First-principles data

At the SevenNet-l3i5 (machine-learned potential) level, Y₂AsSb (space group R-3m, No. 166) shows a B0 of 68 GPa. According to PET-MAD-S 1.6+D3(BJ) (machine-learned potential), PAt3 (space group R-3) (-0.75% biaxial strain in the (0001) plane) (remark: doubtful: it relaxed to a cell whose proportions differ from the given one's by over 8%) has a strain energy per atom of 0.334 meV atom⁻¹ and a half-trace of the in-plane stress tensor (compression negative) of -0.181 GPa. According to SevenNet-l3i5 (machine-learned potential), PtNi15 (space group P-6m2) has a min. optical phonon freq. at Γ (imag. as negative) of 78.51 cm⁻¹. At the DFT-PBEsol level, HfMnRhRu (space group P-42m, No. 111) shows a ΔHf of -0.42 eV atom⁻¹. At the TM level, Mg₂Zn₃Se₃Te₂ (space group R3m, No. 160) shows a reciprocal of the direction-averaged inverse hole effective mass of 0.372 m0. At the rVV10 level, C₅Cl₂BrI₂N (space group P2₁/c, No. 14) (remark: doubtful) shows a me* of 0.90 m0. According to rVV10, C₄F₆ (space group R-3m, No. 166) (at 6 GPa) has an atomic volume of 10.5 Å³ per atom. According to WC, Cr₂Rh₂CoNi (space group Pm, No. 6) (remark: doubtful: it includes the strain energy of another functional's geometry) has a ΔHf of -0.05 eV atom⁻¹. At the MVS level, PdGa₅ (space group I4/mcm, No. 140) (+6.75% shear strain between [110] and [001]) shows a calculated band gap of 0.00 eV. Measurements on unstrained PdGa5 (I4/mcm) find a band gap of 0 eV (a metal, no gap). According to MACE-MPA-0 (machine-learned potential), Hf₂AlO₅ (space group Cmcm, No. 63) has a min. optical phonon freq. at Γ (imag. as negative) of 58.89 cm⁻¹. At the SevenNet-0 (machine-learned potential) level, InGa3PSb3 (space group P3m1) shows an elastic constant C44 of 14.73 GPa, a ν_VRH of 0.329, an estimated Vickers hardness (empirical correlation) of 2.325 GPa, a longitudinal wave speed cL in a polycrystal of 3.436 km/s, a S-wave velocity of the polycrystalline material of 1.733 km/s and a ΘD (elastic) of 187.9 K. According to r2SCAN+rVV10, Co₈Pt (space group I4/mmm, No. 139) (on the lattice of Co8Ni) has a total magnetic moment per atom of 1.66 Bohr magnetons per atom. According to PET-MAD-S 1.6+D3(BJ) (machine-learned potential), RaSnF₆ (space group R-3, No. 148) has an atomic volume of 15.2 Å³ per atom. At the DFT-PBEsol level, Na₂CuBi₃ZrS₈ (space group C2/m, No. 12) shows an atomic volume of 22.7 Å³ per atom. According to DFT-PBEsol, AlGaN2 (space group P3m1) has a B0 of 196 GPa. According to DFT (LDA), Ba₂YNbO₆ (space group Fm-3m, No. 225) (+1% uniaxial strain along [111]) (remark: doubtful) has a me* of 0.65 m0.